{"formula": "InAl₅P₃Sb₃", "sg": "No. 156", "case": "zinc replacing indium, 1 in every 4 substituted", "xc": "r2SCAN", "remark": "doubtful: the moment doesn't fit the electron count, so bands are partly filled on this k-mesh", "net spin moment of the cell [μB]": 0.556, "largest spin moment on one atom [μB]": 0.067}
{"formula": "Ti₃Zn₃N", "sg": "No. 227", "case": "cobalt replacing zinc (6-fold site), 1 in every 12 substituted", "xc": "HSE06", "substitution energy [eV]": 1.0}
{"formula": "thortveitite-type In2Ge2O7", "sg": "C2/m", "xc": "DD-r²SCANH", "calculated band gap [eV]": 5.1, "experimental value": "band gap 4.43 eV"}
{"formula": "Pt₇Cu", "sg": "No. 225", "case": "zirconium replacing platinum (next to 12 Pt), 1 in every 28 substituted", "xc": "r2SCAN", "density of states within about 0.4 eV of the Fermi level [states/eV per atom]": 1.006}
{"formula": "TaGeSb", "sg": "P4/nmm", "case": "(100) surface, 9.3 Å film", "xc": "PBEsol", "surface energy [J/m2]": 1.7}
{"formula": "ScMoC₂(11-20) surface", "sg": "No. 194", "case": "thickness t = 6.2 Å", "xc": "r2SCAN", "mean distance to the nearest neighbour [Å]": 1.969, "distance between the film's outermost nuclei [Å]": 4.668, "shortest distance between two atoms [Å]": 1.489}
{"formula": "Cs₂Pt₂NiSe₄(110) surface", "sg": "No. 69", "case": "thickness t = 11.3 Å", "xc": "PBEsol", "work function [eV]": 4.0}
{"formula": "Mg₂LaZn₂(100) surface", "sg": "No. 139", "case": "thickness t = 8.6 Å", "xc": "r²SCAN+SOC", "work function [eV]": 3.3}
{"formula": "Cs₂Ti₂Te₃Se", "sg": "No. 1", "xc": "r2SCAN", "volume [Å³/atom]": 41}
{"formula": "beta-SrCN₂", "xc": "CHGNet 0.3.0 (machine-learned potential)", "volume [Å³/atom]": 18, "experimental value": "volume 17.12 Å³/atom (293 K, diffraction)"}
{"formula": "MgTiAu₄(010) surface", "sg": "No. 65", "case": "thickness t = 8.6 Å", "xc": "MACE-MPA-0 (machine-learned potential)", "surface energy [J/m2]": 1.1}
{"formula": "Li₂PtO₃", "sg": "No. 12", "case": "cadmium replacing lithium (site 1 of 3), 1 in every 12 substituted", "xc": "PET-MAD-S 1.6 (machine-learned potential)", "substitution energy [eV]": 2.4}
{"formula": "MgZrNi₂Bi₂(110) surface", "sg": "No. 122", "case": "thickness t = 10.9 Å", "xc": "HSE06", "calculated smallest direct gap [eV]": 0.204}
{"formula": "La2Pt2SbP", "sg": "P3m1", "case": "neutral P-on-Pt antisite (next to 3 Sb), 24-atom cell, from the pure elements", "xc": "PBEsol", "defect formation energy [eV]": 1.5}
{"formula": "InSb₃Se₆", "sg": "No. 11", "xc": "PBEsol", "lowest optical phonon at the zone centre (negative if imaginary) [cm⁻¹]": 21.58}
{"formula": "NbMo2Rh", "sg": "Ama2", "xc": "HSE06", "density of states within about 0.4 eV of the Fermi level [states/eV per atom]": 0.829}
{"formula": "Y4RhNi3", "sg": "Pmm2", "case": "Pt substituting for Ni (site 1 of 3), 1 in 12", "xc": "HSE12", "density of states within about 0.4 eV of the Fermi level [states/eV per atom]": 0.506}
{"formula": "Ta₂VC₂", "case": "film, in (11-20) orientation,, roughly 9 angstroms thick, using the ordered phase's crystallographic axes, outermost tantalum atoms replaced by titanium", "xc": "r2SCAN", "calculated band gap [eV]": 0.0}
{"formula": "ordered Sr₀.₅Ca₁.₅Ge(010) surface", "sg": "No. 26", "case": "thickness t = 9.0 Å", "xc": "r²SCAN+D3(BJ)-ATM", "ionization energy [eV]": 2.4}
{"formula": "InGa₂TeSe₂", "sg": "No. 1", "case": "neutral tellurium vacancy (next to 3 Ga), 36-site supercell, all Δμ = 0 relative to the elemental phases", "xc": "HSE06+D3(BJ)", "remark": "doubtful: it includes the strain energy of another functional's geometry", "defect formation energy [eV]": 2.6}
{"formula": "MnCo₂Al₃(110) surface", "sg": "No. 123", "case": "thickness t = 8.0 Å", "xc": "LDA", "density of states within about 0.2 eV of the Fermi level [states/eV per atom]": 0.675, "spin polarisation near the Fermi level [%]": -12.86, "largest spin moment on one atom [μB]": 2.826}
{"formula": "ordered Mg₀.₂Cd₀.₈Se", "sg": "No. 82", "xc": "HSE06", "calculated smallest direct gap [eV]": 1.881}
{"formula": "LaAuCu4", "sg": "F-43m", "case": "neutral Cu-on-Au antisite, 24-atom cell", "xc": "mBEEF", "density of states within about 0.4 eV of the Fermi level [states/eV per atom]": 0.462}
{"formula": "K2UO4", "sg": "I4/mmm", "case": "(001) surface, 6.6 Å film", "xc": "r2SCAN", "ionization energy [eV]": 4.1}
{"formula": "MgTi₂Ir₂Co₂Al", "sg": "No. 115", "case": "cadmium replacing aluminum, 1 in every 4 substituted", "xc": "r²SCAN+rVV10", "remark": "doubtful: it includes the strain energy of another functional's geometry", "substitution energy [eV]": 2.6}
{"formula": "Mg₅Sc₆Al", "sg": "No. 65", "case": "silver replacing magnesium (next to 6 Mg and 8 Sc), 1 in every 15 substituted", "xc": "PBEsol", "substitution energy [eV]": -0.4}
{"formula": "SnGe₂Te₆(010) surface", "sg": "No. 15", "case": "thickness t = 12.3 Å", "xc": "PBEsol", "surface energy [J/m2]": 0.3}
{"formula": "WMoAl₂N₄", "sg": "No. 156", "xc": "PBEsol", "remark": "without LO-TO splitting", "top optical phonon [cm-1]": 825}
{"formula": "RuRhCoAl", "sg": "No. 156", "case": "neutral aluminum-on-rhodium antisite, 36-site supercell, all Δμ = 0 relative to the elemental phases", "xc": "PET-OMat-S (machine-learned potential)", "defect formation energy [eV]": -0.5}
{"formula": "Ba₂AuN₂(010) surface", "sg": "No. 15", "case": "thickness t = 8.5 Å", "xc": "vdW-DF3-opt1", "remark": "doubtful: it includes the strain energy of another functional's geometry", "surface energy [J/m2]": 0.7}
{"formula": "Mg2Ga", "sg": "P-62m", "case": "(10-10) surface, 6.7 Å film", "xc": "r²SCAN+SOC", "work function [eV]": 4.0}
{"formula": "CuMnFe₄O₈", "sg": "No. 216", "xc": "r2SCAN", "lattice constant a [Å]": 8.469}